BiCuTeO6 (space group P2/c); r2SCAN+U; cell volume per atom 13.8 A^3/atom
tongbaite (chrome carbide); r2SCAN; cell volume per atom 8.9 A^3/atom; vs observed: volume 8.98 Å³/atom (diffraction)
Hf2Ge (space group I4/mcm); r2SCAN; cell volume per atom 19.2 A^3/atom
KCoIrS3 (space group P21/m); r2SCAN; cell volume per atom 20.3 A^3/atom
Ta6NbMo (space group Cmmm); r2SCAN; cell volume per atom 17.7 A^3/atom
CsNaVSe3 (space group Cmcm); r2SCAN+rVV10; cell volume per atom 29.0 A^3/atom
Lu4SiSe3 (space group I4/mmm); r2SCAN; cell volume per atom 22.4 A^3/atom
Ag5Au4Zn2 (space group P2/m); r2SCAN; cell volume per atom 17.1 A^3/atom
Fe2Pd5Au2 (space group C2/m); r2SCAN; cell volume per atom 15.0 A^3/atom
C14H18Cl2N2O2Ti (space group Cc); r2SCAN+rVV10; cell volume per atom 10.3 A^3/atom
La2Ni2ZnGa3 (space group Cmmm); r2SCAN; cell volume per atom 19.7 A^3/atom
PbHg2F8 (space group I-42m); r2SCAN; cell volume per atom 14.6 A^3/atom
BaAgScS3 (space group P21/m); r2SCAN; cell volume per atom 23.3 A^3/atom
SrCoGe (space group Pnma); r2SCAN; cell volume per atom 24.1 A^3/atom
AuIn3Sn2S8 (space group R3m); r2SCAN; cell volume per atom 23.6 A^3/atom
Tl4La3CeSe8 (space group R-3m); r2SCAN+rVV10; cell volume per atom 31.5 A^3/atom
La2Pd4Sn3 (space group Cmce); r2SCAN; cell volume per atom 21.8 A^3/atom
BaAgCuSe2 (space group Cmme); r2SCAN+rVV10; cell volume per atom 23.9 A^3/atom
SrLaAg10 (space group Pmmm); r2SCAN; cell volume per atom 21.4 A^3/atom
ScFeGe (space group I4/mmm); r2SCAN; cell volume per atom 16.5 A^3/atom
Fr2MnTe2S6 (space group P-3c1); r2SCAN+rVV10; cell volume per atom 30.9 A^3/atom
Cs2HgTe (space group Fm-3m); r2SCAN+rVV10; cell volume per atom 43.4 A^3/atom
LaPd2ZnGa (space group I-4m2); r2SCAN; cell volume per atom 19.7 A^3/atom
C14H14O2Se2 (space group P-1); r2SCAN+rVV10; cell volume per atom 10.0 A^3/atom